When the (110) facet of tetragonal AcAgSi in I41md, no. 109 is calculated with r2SCAN, the surface energy γ is 0.99 J/m².

We ran r2SCAN on monoclinic RaPaF7 in P21/m, no. 11 and found that its V/N is 16.3 Å3/atom.

When monoclinic LaGdAc2O6 in Pm, no. 6 is calculated with r2SCAN, the formation energy per atom is -3.62 eV/atom.

We ran VASP (PBEsol with hybrid band edges) on WS2:Nb (N_Nb = 10^19.7 cm⁻³, T_growth = 900 °C, anion share = 0.6) and found that its log10 hole carrier concentration (cm-3) is 18.52, its acceptor ionisation energy is 0.186 eV and its supersaturation in energy terms is -0.389 eV.

We ran PBEsol on TiN on nitride planes Al·Al·Al·Al·Al·Al·Al·Al·Al on GaN at +0% strain, In in channel plane 6 (remark: planes in order from the GaN) and found that its 2DEG density is 18.5 10¹²/cm², its mean energy barrier height is 1.77 eV, its minimum buckling height of the nitride planes is 0.56 Å, its depth of the channel electron gas is 11.6 Å and its energy splitting between quantized subbands is 0.700 eV.

Experimentally, La2Ti2O7 (P21) has a volume of 12.65 Å³/atom (diffraction). We ran r2SCAN on pyrochlore lanthanum dititanate and found that its V/N is 12.9 Å3/atom.

As measured, Li2CdGeSe4 (Pna21) has a band gap of 2.5 eV (powder, diffuse reflectance). We ran HSE06 on Li2CdGeSe4 in I-4 and found that its calculated E_g (direct) is 2.84 eV.

When cubic Ag2BeBr4 in Fd-3m, no. 227 is calculated with r²SCAN+rVV10, the density ρ is 5.41 g/cm³, the energy relative to competing phases is 51 meV per atom and the cohesive energy is 2.99 eV/atom.

We ran r2SCAN on Ge incorporated in Si(001) at ε = −1.5% under H exposure with Δμ(H) = −0.15 eV and found that its excess surface free energy per unit area is 0.454 J/m², its Δμ at which the surface clears is -1.05 eV, its distance in chemical potential to a phase boundary is 0.0081 eV and its energy of the segregated relative to the unsegregated state is -0.0203 eV.

We ran r2SCAN on rhombohedral La3Ru7B2 in R-3m, no. 166 and found that its calculated energy gap is 0.00 eV.

We ran Quantum ESPRESSO (PBE, equivalent core) on a surface with H–Si(O)(O)–O–Si–CCH dimers at an applied strain of −2% and found that its O 1s BE shift is -0.19 eV and its Si 2p core-level shift of the right atom is 1.66 eV.

When monoclinic Pd2Pt5Rh2Te8 in Cm, no. 8 is calculated with r²SCAN+rVV10, the formation energy per atom is -0.32 eV/atom.

When orthorhombic Gd3Pt in Pnma, no. 62 is calculated with r2SCAN, the V/N is 28.9 Å3/atom.

We ran VASP (PBEsol) on ZnSe:N (N_N = 10^16.5 cm⁻³, T_growth = 900 °C, anion share = 0.45) and found that its log10 hole carrier concentration (cm-3) is 16.54, its acceptor ionisation energy is 0.0820 eV, its compensating charge density (log10 of the value in cm⁻³) is 12.34 and its supersaturation in energy terms is -0.167 eV.

We ran r2SCAN on orthorhombic Cd4BeTe5 in Imm2, no. 44 and found that its V/N is 32.4 Å3/atom.

We ran r2SCAN on orthorhombic AcSi2P2N7 in Pmn21, no. 31 and found that its formation energy per atom is -1.23 eV/atom.

Measurements on Li5AlO4 (phase not stated) find a density of 2.22 g/cm³. When orthorhombic pentalithium aluminate in Pmmn, no. 59 is calculated with r2SCAN, the density ρ is 2.26 g/cm³, the energy relative to competing phases is 5 meV per atom and the cohesive energy is 4.67 eV/atom.

When Ca3AsO in Pm-3m is calculated with r2SCAN, the density ρ is 3.44 g/cm³, the cohesive energy is 4.17 eV/atom and the density of states at the Fermi level is 0.50 per eV per atom.

We ran an optimally tuned hybrid (PBE-based) on tetragonal CuAlSnSe4 in I-4, no. 82 and found that its short-range HFX fraction α_SR (tuned) is 30.9 % and its spread of the WF selected for tuning is 2.39 Å².

We ran r²SCAN+rVV10 on rhombohedral PbMgO3 in R-3, no. 148 and found that its calculated energy gap is 1.54 eV.

In experiments on K2PtCl4 (P4/mmm), the formation enthalpy is -1054.4 kJ/mol (298 K). We ran r²SCAN+rVV10 on tetragonal potassium tetrachloroplatinate in P4/mmm, no. 123 and found that its formation energy per atom is -1.61 eV/atom.

We ran r²SCAN+rVV10 on LaHCl in R-3m and found that its calculated energy gap is 0.00 eV.

In the lab, GeTe (R3m) shows a density of 6.14 g/cm³ and a cohesive energy of 589 kJ/mol, or 3.05 eV per atom (heats of formation). When α-germanium telluride is calculated with r²SCAN+rVV10, the density ρ is 6.12 g/cm³, the energy relative to competing phases is 24 meV per atom and the cohesive energy is 3.33 eV/atom.

When the (111) surface of HfNiPb in F-43m (no spin) is calculated with r²SCAN+rVV10, the surface energy γ is 2.00 J/m².

We ran HSE06 on Ruddlesden–Popper NaLaTiO4 and found that its calculated energy gap is 4.28 eV.

We ran our DFT code (r²SCAN) on GaAs grown in a hydrogen ambient (10^−1 bar, 750 °C, anion share 0.5) with Be at a doping level of 10^19.4 cm⁻³ and given a post-growth anneal at 400 °C and found that its log10 hole carrier concentration (cm-3) is 19.40 and its supersaturation in energy terms is -0.554 eV.

We ran HSE06+D3 on rhombohedral KNb3O6(SeO3)2 in R-3m, no. 166 and found that its net spin moment is 0.00 μB/atom.

When C: diamond with 1 C and 3 H added, in charge state +1, structure 24ced7 is calculated with our DFT code (PBEsol), the ΔE vs. initial structure is -0.33 eV.

When TiN/HfO2 (2.1 nm)/SiO2 (0.5 nm) gate stack with 2 N in the oxygen plane, 4 Hf in the contact plane and 2 vacancies in the second plane is calculated with VASP (PBE), the V_GS(th) is -0.206 V, the common logarithm of the gate leakage current per unit area is -1.86 A/cm², the channel sheet carrier density is 16.7 10¹²/cm² and the effective work function of the gate electrode (Φ_m,eff) is 3.99 eV.

When hexagonal BaAgBi in P63/mmc, no. 194 is calculated with PBE, the net spin moment is 0.00 μB/atom.

We ran r2SCAN on the (010) facet of orthorhombic Zr3Al5Sn2 in Cmmm, no. 65 and found that its surface energy γ is 0.92 J/m².

We ran r2SCAN on monoclinic Zr6Pd11 in C2/m, no. 12 and found that its formation energy per atom is -0.76 eV/atom.